Simulation summary

According to DFT-PBEsol, In2AlP3 (Cm) (remark: without LO-TO splitting) has a highest phonon wavenumber at q = 0 (without LO–TO splitting) of 392 cm⁻¹.
According to MEAM (force field), cubic AlCo$_{7}$ (Fm-3m) (-0.75% uniaxial strain along [001]) (remark: without LO-TO splitting) has a highest phonon wavenumber at q = 0 (without LO–TO splitting) of 315 cm⁻¹.
According to DFT-r2SCAN, orthorhombic AgBaAsO$_{4}$ (Cmcm) has a hole effective mass m$_{h}$* harmonically averaged over directions of 1.598 m₀.
According to DFT (LDA), orthorhombic ordered Sn$_{0.5}$Ge$_{0.1}$Si$_{0.4}$ (Imm2) (remark: doubtful) has an effective mass of electrons of 0.25 m₀.
According to DFT-r2SCAN, monoclinic Al$_{5}$CuCo (Cm) has a mass density of 4.385 g/cc, an average nearest-neighbour interatomic distance of 2.532 Å, an a of 8.766 Å, a lattice parameter b of 2.787 Å, a c lattice constant of 7.992 Å and a cell angle beta (conventional cell) of 93.12 deg.
As measured, In2Si2O7 (C2/m) has a volume of 11.89 Å³/atom (300 K, diffraction). According to r2SCAN+D3(BJ)-ATM, In2Si2O7 (Fd-3m) has an average volume per atom of 9.5 Å^3/atom.
According to DFT-PBEsol, AlB2-type YSi$_{2}$ (+1.6% uniaxial strain along [0001], other dimensions held) has a D(E) averaged from about 0.2 eV below to about 0.2 eV above E$_{F}$ of 0.579 states/eV per atom, an average band velocity magnitude at E$_{F}$ of 7.011 10⁵ m/s, a strain energy of 2.110 meV/atom and a uniaxial stress (tension positive) of 2.102 GPa.
At the SevenNet-l3i5 (machine-learned potential) level, PrSF (P4/nmm) (remark: without LO-TO splitting) shows a highest phonon wavenumber at q = 0 (without LO–TO splitting) of 332 cm⁻¹.
At the DFT (LDA) level, Ge2TeSe4S2 (C2) (-2% uniaxial strain along [010]) shows a D(E) averaged from about 0.2 eV below to about 0.2 eV above E$_{F}$ of 0.196 states/eV per atom, a strain energy of 2.101 meV/atom and a uniaxial stress (tension positive) of -1.546 GPa.
According to HISS, tetragonal HgZnNi$_{2}$Pt$_{8}$ (I4/mmm) has an average volume per atom of 14.8 Å^3/atom.
According to BLYP, tetragonal Mg$_{2}$Na$_{2}$PSb (P4mm) has an incompressibility of 29 GPa.
At the PET-OMat-S (machine-learned potential) level, tetragonal PdFe (I4$_{1}$/amd) (-0.5% biaxial strain in the (001) plane) shows an average volume per atom of 13.8 Å^3/atom.
According to SevenNet-0 (machine-learned potential), hexagonal ordered Al$_{0.5}$In$_{0.5}$Ni (P6$_{3}$/mmc) (remark: without LO-TO splitting) has a highest phonon wavenumber at q = 0 (without LO–TO splitting) of 302 cm⁻¹.
At the DFT-PBEsol level, tetragonal GaHg$_{2}$Y$_{3}$ (P4/mmm) shows an average volume per atom of 23.8 Å^3/atom.
According to optPBE-vdW, CaF2-type NiSi$_{2}$ has a D(E) averaged from about 0.2 eV below to about 0.2 eV above E$_{F}$ of 0.306 states/eV per atom and an average band velocity magnitude at E$_{F}$ of 7.112 10⁵ m/s.
According to r2SCAN-L, orthorhombic ZrSe (Cmcm) has a D(E) averaged from about 0.4 eV below to about 0.4 eV above E$_{F}$ of 0.413 states/eV per atom and an energy difference ΔE with respect to the P-6m2 phase of 95.50 meV/atom.
According to DFT-r2SCAN, hexagonal ZnPtBa (P6$_{3}$/mmc) has an average volume per atom of 26.1 Å^3/atom.
At the PET-OMat-S (machine-learned potential) level, orthorhombic SnCd$_{2}$Cs$_{4}$Si (Amm2) shows an enthalpy of formation of -0.12 eV atom⁻¹.
At the DFT (LDA) level, cubic PdFe$_{7}$ (Im-3m) shows a total magnetic moment per atom of 2.04 μ_B/atom.
At the rVV10 level, trigonal ZrHf$_{2}$SeTe$_{5}$ (P3m1) (at 4 GPa) shows a D(E) averaged from about 0.2 eV below to about 0.2 eV above E$_{F}$ of 0.296 states/eV per atom.
Experimentally, CO2 (alpha-CO2 (cubic), Pa-3) has a highest zone-centre phonon of 2344 cm⁻¹ (film, 65 K, infrared transmission spectroscopy). According to DFT (LDA), rhombohedral CO$_{2}$ (R-3c) (remark: without LO-TO splitting) has a highest phonon wavenumber at q = 0 (without LO–TO splitting) of 2429 cm⁻¹.
Experiment gives TaLa3O7 (orthorhombic weberite, Cmcm) a band gap of 4.6 eV. At the DFT-HSE06 level, orthorhombic TaLa$_{3}$O$_{7}$ (C222$_{1}$) shows a calculated E$_{gap}$ of 5.29 eV.
According to DFT (LDA), InScGaAl2N5 (Cm) (remark: doubtful: it includes the strain energy of another functional's geometry) has an enthalpy of formation of -1.39 eV atom⁻¹.
At the rVV10 level, monoclinic SnSSe (P2$_{1}$/m) shows an average volume per atom of 25.4 Å^3/atom.